Calculated properties

Ca2 Li1 N1 Se1 in P4/mmm, in the LiCa2NTe lattice by hybrid DFT (HSE06) -> calculated smallest direct gap 1.888 eV
Bi2 Ge1 Se1 Te3 in R3m, biaxial ε∥ = +3.6%, (11-20) plane by hybrid DFT (HSE06) -> calculated smallest direct gap 0.310 eV
B5PAsSb3 in R3m by PBEsol+D3(BJ) -> calculated smallest direct gap 1.117 eV
YZnAsO in P4/nmm by DFT (r2SCAN) -> calculated smallest direct gap 1.616 eV [measured: band gap = 1.9 eV (optical)]